* BeZnTe2 (Cmmm): r2SCAN D_calc 5.09 g cm⁻³, ΔE vs. competing phases 75 meV/atom, cohesive energy of the solid 2.89 eV atom⁻¹
* CaSiN2 (P212121): an estimate of Ce³⁺'s light (r²SCAN+U ΔSCF and a learned potential's force constants, scaled to measurement) predicted energy of the 5d–4f luminescence of Ce³⁺ 2.52 eV